DFT results

cubic K₂TiPoO₆ (Fm-3m)
functional: DFT-r2SCAN
electron effective mass m*: 0.34 m0

monoclinic ordered SnS₀.₅Se₀.₅Te (C2), C2-ordered, unlike-pair fraction 50%
functional: DFT-PBEsol
V/N: 30.4 A^3/atom

Mg3CdPbSeTe4 (Cm)
functional: DFT-r2SCAN
frequency of the lowest Γ-point optical mode (negative values denote imaginary frequencies): 26.02 cm^-1
direction-averaged optical dielectric constant: 5.951
directionally averaged long-wavelength refractive index: 2.439

hexagonal MoVS₂Se₂ (P-6m2)
functional: SCAN
DOS within ~0.2 eV of E_F: 0.286 states/eV per atom
spin polarisation in the vicinity of the Fermi level: -36.85 %
maximum local spin moment: 1.033 μ_B

orthorhombic K₂HfHF₅ (Amm2), pressurized to 4 GPa
functional: optB88-vdW
V/N: 12.6 A^3/atom

tetragonal La₂PdPtGe₂N₂ (P-4m2), uniaxial strain ε = +0.8% along [110]
functional: PBEsol+DMFT
theoretical bandgap: 0.00 eV

stannite-type Cu₂CdSiTe₄, -1.5% equibiaxial strain in (100)
functional: DFT-HSE06
V/N: 27.9 A^3/atom

tetragonal TiMnPt₂ (P4/mmm)
functional: MS2
remark: doubtful
DOS within ~0.2 eV of E_F: 0.623 states/eV per atom
average band velocity magnitude at E_F: 3.609 10⁵ m/s
spin polarisation in the vicinity of the Fermi level: -71.33 %
maximum local spin moment: 3.217 μ_B

rhombohedral BaMgAgGa (R3m), uniaxial strain ε = +1.2% along [0001]
functional: DFT-PBEsol
remark: doubtful
strain-induced change in total energy: 0.510 meV per atom

orthorhombic Fe₃Pt₂PdNi₆ (Pmm2), pressurized to 10 GPa
functional: DFT (LDA)
DOS within ~0.4 eV of E_F: 1.027 states/eV per atom
spin polarisation in the vicinity of the Fermi level: -51.84 %
maximum local spin moment: 2.865 μ_B

double perovskite LiLa₂NbO₆
functional: SevenNet-0 (machine-learned potential)
bulk modulus K: 95 GPa

Al5CuSe6S2 (R3m)
functional: DFT-r2SCAN
E_f: -0.97 eV per atom

orthorhombic NiSeO₄ (Cmcm)
functional: DFT-r2SCAN
remark: not the ground state
V/N: 11.6 A^3/atom
measured: volume = 11.58 Å³/atom (diffraction)

Ba2ZnBi2 (Cmc21)
functional: DFT-HSE06
theoretical minimum direct energy gap: 0.289 eV

tetragonal ordered GaTe₀.₅S₀.₅ (P4/mmm)
functional: DFT-HSE06
theoretical bandgap: 0.00 eV

TaCuAl (Imma)
functional: DFT-PBEsol
V/N: 14.2 A^3/atom

Al2B3P4As (R3m), -3% biaxial strain in the (0001) plane
functional: DFT-HSE06
theoretical bandgap: 0.41 eV

A15 Cr₃Ir, pressurized to 5 GPa
functional: DFT-r2SCAN
unit cell dimension a: 4.581 Å
calculated density: 12.03 g/cm^3
mean nearest-neighbor separation: 2.358 Å
min. Ir–1NN distance: 2.561 Å
longest Ir bond length in the first coordination shell: 2.561 Å
relative change in volume ΔV/V_0: -1.572 %
measured: Cr3Ir (A15, Pm-3n) at ambient pressure: a = 4.678 Å

monoclinic NiAgAl₃ (Cm)
functional: DFT-PBEsol
E_f: -0.22 eV per atom

trigonal ordered Sc₀.₅In₀.₅N (P3m1), ε = -3.6% along [0001], all other strain components zero
functional: DFT-r2SCAN
directional harmonic mean hole mass ⟨1/m_h*⟩⁻¹: 0.612 m0
axial stress under uniaxial loading (tensile positive): -3.537 GPa

orthorhombic ordered Mg₀.₂Zn₀.₈Se₀.₈Te₀.₂ (Imm2), -3.6% equibiaxial strain in (001)
functional: LC-ωPBE
remark: doubtful: the k-mesh, or the interpolation on it, may be too coarse
theoretical bandgap: 8.37 eV

MnPtSeS3 (Cm)
functional: DFT (LDA)
net magnetization: 0.45 μB/atom

KRuO3 (R-3), +3% biaxial strain in the (0001) plane
functional: PBEsol+DMFT
highest long-lived on-site d-electron moment in the paramagnetic (PM) phase: 0.391 μ_B
instantaneous d-shell moment (maximum over sites): 1.740 μ_B
m*/m_band: 1.366

tetragonal MnAu₄Mg₃ (I4/mmm), +0.75% equibiaxial strain in (001)
functional: DFT-PBEsol
strain along the (001) plane normal: -0.959 %